Calculated properties

When the (0 0 1) surface of elemental silicon (Si) (17.8 Å thick hydrogen-passivated film) is calculated with DFT-PBE, the calculated band gap is 0.92 eV. Measurements on bulk Si (diamond, Fd-3m) find a band gap of 1.14 eV (298 K). When a freestanding sheet of TiSnS2Se2 is calculated with PW91, the calculated band gap is 0.00 eV. We ran DFT (LDA) on a freestanding sheet of WSSe (space group P-3m1, no. 164) (N = 2 layers) and found that its calculated band gap is 1.03 eV. As measured, WSSe (P3m1) has an optical gap of 1.9 eV (film, 1 layer, 0 K, photoluminescence). We ran DFT-HSE06 on the (11-20) surface of GaAlNP (space group P3m1) (7.0 Å film) and found that its calculated band gap is 2.03 eV. We ran PBE+D3(BJ) on a freestanding sheet of NbSnS2Se2 (space group Cm, no. 8) (1-layer-thick film) and found that its calculated band gap is 0.00 eV. When MgMnGe (space group P4/nmm, no. 129) is calculated with DFT-PBEsol, the calculated band gap is 0.00 eV. When the (0 0 1) surface of bismuth(III) arsenate (BiAsO4) (space group I4_1/a, no. 88) (5.9 Å thick) is calculated with HSE06@PBE, the calculated band gap is 3.90 eV. We ran PBEsol+SOC on trigonal tellurium(0001) (space group P3_121, no. 152) (15.9 Å thick) and found that its calculated band gap is 0.00 eV. Experimentally, bulk Te (hexagonal, P3121) has a band gap of 0.32 eV (electrical conductivity). We ran PBE0@PBE on GaAl5N6(10-10) (space group P31m, no. 157) (9.4 Å thick) and found that its calculated band gap is 4.74 eV. When a freestanding sheet of Zr2Se3Te (space group Cm, no. 8) (1-layer-thick film) is calculated with DFT-r2SCAN, the calculated band gap is 0.00 eV. We ran GW (G₀W₀@PBE) on Na4HF3 (space group Pm-3m) and found that its calculated band gap is 8.96 eV. When InGaN2(1 0 0) (space group Pmn2_1, no. 31) (5.0 Å thick) is calculated with HSE06@PBE, the calculated band gap is 1.64 eV. When In0.5Ga0.5N (alloy, wurtzite, P63mc) is measured, the band gap is 1.75 eV (film, 295 K, optical absorption). When the (110) surface of CoNiB (space group Fmmm) (5.3 Å film) is calculated with DFT-PBEsol, the calculated band gap is 0.00 eV. When SrCd(1 1 0) (space group Pm-3m, no. 221) (16.9 Å thick) is calculated with DFT-PBEsol, the calculated band gap is 0.00 eV. When SnGeO4 (space group P2_1/c, no. 14) is calculated with DFT (LDA), the calculated band gap is 0.61 eV. We ran DFT-PBEsol on RhCuAl2 (space group P4/mmm, no. 123) and found that its calculated band gap is 0.00 eV. We ran DFT-PBEsol on Ti4Ni4Ge2PtSi (space group Pm, no. 6) and found that its calculated band gap is 0.00 eV. We ran revPBE on Cd3S2Se(11-20) (space group P3m1, no. 156) (4.3 Å thick) and found that its calculated band gap is 2.23 eV. We ran HSE06@PBE on wurtzite cadmium(II) selenide(10-10) (14.9 Å thick) and found that its calculated band gap is 1.80 eV. In the lab, bulk CdSe (P63mc) shows a band gap of 1.7 eV (bulk). We ran DFT-HSE06 on Ge2N2O(0 1 0) (space group Cmc2_1, no. 36) (8.8 Å thick) and found that its calculated band gap is 2.95 eV. When rock-salt PbTe (space group Fm-3m) is calculated with DFT-HSE06, the calculated band gap is 1.03 eV. When it is measured, the band gap is 0.31 eV (rock salt, 300 K). We ran HSEsol on FeSbAs (space group Pmn2_1, no. 31) (remark: doubtful: the step to a band edge, which was taken from another method's bands, may not hold here) and found that its calculated band gap is 0.93 eV. When a freestanding sheet of TiVS4 (space group P2/m, no. 10) (N = 2 layers) is calculated with DFT (LDA), the calculated band gap is 0.00 eV. We ran r2SCAN+D3(BJ) on Bi5SbTe9 (space group Cm) and found that its calculated band gap is 0.62 eV.